Simulation summary

Crystal  Space group  System  Method  Theoretical band gap [eV]  measured
HgGeSe  P2_1/m, No. 11  -  HSE  0.00  -
BiSn3Cu4Ba2  P-4m2, No. 115  -2% equibiaxial strain in (100)  HSE  0.00  -
RuV7  I4/mmm, No. 139  under uniaxial strain of -4.5% in the [001] direction  SOGGA11  0.00  -
SnPtU  P-62m, No. 189  -  HISS  0.00  -
Zn3Cu2Ni3  Immm, No. 71  -1.5% equibiaxial strain in (001)  GGA-PBEsol  0.00  -
SnTiO4  I-4m2, No. 119  -  r²SCAN  2.78  -
VLuAsO  Pmma, No. 51  -  PBEsol+DMFT  0.57  -
In3Al2P5  C2/m  -1.2% biaxial strain in the (001) plane  r²SCAN  0.00  In3Al2P5 (alloy, P63mc): band gap 2.23 eV (nanostructure, 300 K, photoluminescence)
CuPd2Ta  Fmmm, No. 69  lattice fixed to that of VPd2Cu  r²SCAN  0.00  -
YNa2KCl6  R3, No. 146  +3% biaxial strain parallel to (0001), zero out-of-plane strain  r²SCAN  5.93  -
PdRbCsSe2  C2/m, No. 12  C2/m ordered phase, 43% dissimilar pairs  r2SCANh  1.79  -
Gd2CoAl4Si2  I4/mmm  -  GGA-PBEsol  0.00  -
PbSn2Te3  C2/c, No. 15  -  r²SCAN  0.33  -
Ti2HfC2  P3m1, No. 156  at a pressure of 10 GPa  HSE  0.00  -
Al3Ir7  C2/m, No. 12  lattice fixed to that of Pt7Al3  r²SCAN  0.00  -
Cd3Sn2Se2Te3  Imm2, No. 44  lattice fixed to that of Sn2Ge3Se2Te3  HSEsol  0.00  -
MgGa2SnN4  Fmm2  -  HSE  2.49  -
HgSbAs  R3m, No. 160  -  rev-vdW-DF2  0.00  -
In12C2P3N  P1, No. 1  -  HSE  0.00  -
TaP  Fm-3m, No. 225  -  N12-SX  0.00  TaP (I41md): band gap 0 eV (metallic, no gap)
X2-Sc2SiO5  -  +0.75% equibiaxial strain in (001)  GW (G0W0 from r2SCAN)  7.12  -
Ti4CuNi  P4/mmm  at 8 GPa  r²SCAN  0.00  -
RuZr2Ge2  P4/mbm, No. 127  -  r²SCAN  0.00  -
Mg2Sr2SiGe  Pmc2_1, No. 26  lattice fixed to that of Ba2Mg2SiGe  B3LYP  0.88  -